First-principles data

tetragonal MoMnAs in P4/nmm, -1.5% strain applied along the [100] axis by GGA-PBEsol -> density of electronic states g(E) within roughly 0.4 eV on either side of the Fermi level 0.734 states/eV per atom, maximum local spin moment 2.864 Bohr magnetons, E_strain 0.459 meV atom⁻¹, uniaxial stress σ (positive in tension) -0.620 GPa
rhombohedral SbInPAs in R3m, pressurized to 1 GPa by rev-vdW-DF2 -> calculated band-gap energy 0.0 eV
monoclinic ordered Pb2SnS1.5Se1.5 in Cm, (100) biaxial strain, ε = -1% by HSE06 hybrid DFT -> calculated minimum direct band gap 0.574 eV, E_strain 1.034 meV atom⁻¹, average in-plane normal stress (+ tensile, − compressive) -0.592 GPa
monoclinic La4Y2C3Se3 in C2/m by PET-OMat-S (machine-learned potential) -> mean atomic volume 23 Å^3/atom
HfZrO2Se2 in Pmm2 by MACE-MPA-0 (machine-learned potential) -> minimum optical phonon frequency ω_min at the Γ point (imaginary modes negative) -29.89 cm^-1
WTa3Se8 in P-6m2 by r2SCAN+rVV10 -> cell length a 3.419 angstrom, lattice parameter c 26.12 angstrom, mass density 8.534 g/cc, mean nearest-neighbour distance 2.581 angstrom [lab value: W0.25Ta0.75Se2 (alloy, CdCl2 type, R-3m): density 8.79 g/cm³ (powder, X-ray density)]
WSSe in P3m1, -0.75% biaxial strain in the (0001) plane by N12-SX -> calculated minimum direct band gap 1.294 eV [lab value: WSSe (alloy, P63/mmc): optical gap 1.77 eV (1 layer, micro-photoluminescence peak)]
tetragonal CoGaGe in P4/nmm, (001) biaxial strain, ε = +2.4% by GGA-PBEsol -> cell length a 4.014 angstrom, lattice parameter c 5.387 angstrom, mass density 7.701 g/cc, mean nearest-neighbour distance 2.462 angstrom, minimum first-shell coordination distance d_min of Ge 2.452 angstrom, d_max from Ge to its first coordination shell 2.907 angstrom
rhombohedral Mg2GdPt9 in R-3m, same cell size and shape as Mg2GdNi9 by MS-B86bl (remark: doubtful) -> net magnetization 0.6 μB/atom
ZnCdTe2 in P-4m2 by r2SCAN-L -> CBM effective mass 0.10 m_0
orthorhombic BeMg2SSe2 in Imm2 by GGA-PBEsol -> calculated band-gap energy 2.6 eV
NbAu2 in Fd-3m by GGA-PBEsol -> ΔH_f 0.3 eV per atom